Computed values

Task: estimate the PBE result for SnGe [No. 160] (+3% biaxial strain in the (0001) plane).
Answer: density of states within about 0.2 eV of the Fermi energy 0.158 states/eV per atom

Task: estimate the PBEsol result for NiAs-type NiTe (-1% biaxial strain in the (0001) plane) (remark: without LO-TO splitting).
Answer: maximum zone-center phonon frequency (no LO-TO splitting) 207 cm-1

Q: What does GW (G0W0@LDA) give for CsBa₂PCl₂ [No. 187]?
A: The calculated Eg is 2.22 eV.

Task: estimate the LDA result for La₂LuAlO₆ [No. 148] (remark: doubtful: the cell is unstable against strain in DFT).
Answer: stiffness matrix element C11 293.5 GPa, stiffness matrix element C12 154.4 GPa, stiffness matrix element C13 111.6 GPa, stiffness matrix element C33 285.2 GPa and stiffness matrix element C44 9.02 GPa

Q: What does WC give for Hf₃ZrC₂N₂ [No. 139] (-2.25% biaxial strain in the (001) plane)?
A: The density of states within about 0.2 eV of the Fermi energy is 0.220 states/eV per atom.

Task: estimate the GFN1-xTB (tight binding) result for SiGe [R-3m] (-1.5% biaxial strain in the (11-20) plane).
Answer: frequency of the lowest Γ-point optical mode (negative values denote imaginary frequencies) 60.67 cm-1

Task: estimate the r2SCAN result for CdMnSe₂ [No. 6] (+3% biaxial strain in the (100) plane, other dimensions held).
Answer: directionally averaged hole effective mass (harmonic mean) 0.412 m_0, maximum local spin moment 4.430 μ_B, strain energy 16.95 meV per atom and mean in-plane stress (negative in compression) 3.171 GPa

Q: What does PBE give for La2ScTiO6 [P4/mmm]?
A: The crystal density is 5.971 g/cc, the mean nearest-neighbour distance is 2.156 Å, the a-axis lattice constant is 4.022 Å, the cell parameter along the c axis is 8.021 Å and the average Ti-site bond length (6 nearest neighbors) is 1.990 Å.

Task: estimate the vdW-DF-cx result for RuCoAl₂ [No. 123].
Answer: density of states within about 0.2 eV of the Fermi energy 0.600 states/eV per atom and average band velocity magnitude at EF 4.026 10⁵ m/s

Q: What does optB88-vdW give for Cu₂PBr [No. 187] (at 2 GPa)?
A: The volume per atom is 20.4 Å³ per atom.

Q: What does revPBE give for BiFeO₃ [No. 160] (at 16 GPa)?
A: The density of states within about 0.2 eV of the Fermi energy is 0.537 states/eV per atom, the degree of spin polarisation around EF is -68.84 % and the maximum local spin moment is 2.163 μ_B.
When BiFeO3 (R3c) is measured, the ordered moment is 3.9 μB (for Fe, give or take 0.2, including the spin that spreads onto neighbouring oxygen, at 5 K, by inelastic neutron scattering, on a single crystal).

Task: estimate the PBE+rVV10L result for MnCo [No. 123].
Answer: formation enthalpy -0.02 eV/atom